Benchmark for LiYMo3O8 (P3m1)

Lattice constant a: experiment: 5.781 Å (powder diffraction) | calculated: r2SCAN 5.775 Å; HSE06 5.748 Å
Density: experiment: 5.72 g/cm³ (powder) | calculated: r²SCAN+rVV10 5.72 g/cm³; r²SCAN+U 5.31 g/cm³; LDA 5.88 g/cm³
Lattice constant c: experiment: 5.153 Å (hexagonal layered Mo3O8 type, powder XRD) | calculated: HSE06 5.178 Å; r2SCAN 5.183 Å